Calculated properties

| formula | symmetry | case | functional | remark | result | expt. |
|---|---|---|---|---|---|---|
| SrPbCu2As2 | P-3m1 | - | BEEF-vdW | - | density of states within about 0.2 eV of the Fermi level 0.177 states/eV per atom | - |
| Ti4CO | P2/m | - | DFT (r2SCAN) | - | volume 12.6 Å³ per atom | - |
| α-SnS | Pnma | +3% biaxial strain in the (001) plane, other dimensions held | DFT (LDA) | - | lowest optical phonon at the zone centre (negative if imaginary) 37.68 cm⁻¹ | - |
| wurtzite-derived Mg2SbN3 | - | - | r2SCAN+D3(BJ) | - | volume 13.3 Å³ per atom | - |
| Ni2AuCu | Cmmm | - | PET-OMat-S (machine-learned potential) | - | bulk modulus 170 GPa | - |
| NiAl2 | Fm-3m | - | SOGGA | without LO-TO splitting | highest zone-center phonon 324 cm⁻¹ | - |
| Ba2GdSbO6 | Fm-3m | - | DFT (r2SCAN) | - | magnetic moment 0.70 μB per atom | - |
| ordered ZnSe0.5Te0.5 | P-4m2 | +1.5% uniaxial strain along [001] | DFT (r2SCAN) | - | theoretical band gap 1.44 eV | unstrained ZnSe0.5Te0.5 (alloy, F-43m): band gap 2.12 eV |
| NaCdP | P4/nmm | - | PET-OMAD-S (machine-learned potential) | - | bulk modulus 40 GPa | - |
| BaMgGa3 | I-4m2 | - | hybrid DFT (HSE06) | - | lowest optical phonon at the zone centre (negative if imaginary) 82.09 cm⁻¹ | - |
| NaBeAs | P-6m2 | - | DFT (r2SCAN) | - | volume 19.0 Å³ per atom | NaBeAs (P63/mmc): volume 18.85 Å³/atom (diffraction) |
| Zr2TaSe4Te2 | C2/m | - | hybrid DFT (HSE06) | - | formation energy -1.14 eV per atom | - |
| RbNa2TeH | P4/mmm | - | DFT (PBEsol) | doubtful: two programs disagree under PBEsol | lowest optical phonon at the zone centre (negative if imaginary) -33.78 cm⁻¹ | - |
| SrHgSn | P63mc | - | hybrid DFT (HSE06) | - | volume 29.1 Å³ per atom | - |
| Cd3HgSb4As4 | R3m | +1.5% biaxial strain in the (0001) plane | CHGNet 0.3.0 (machine-learned potential) | doubtful: it relaxed to a cell whose proportions differ from the given one's by over 8% | energy relative to the unstrained cell 0.489 meV/atom; mean in-plane stress, positive in tension 0.210 GPa | - |
| Ba5In | P4/mmm | - | DFT (r2SCAN) | - | density of states within about 0.2 eV of the Fermi level 1.426 states/eV per atom | - |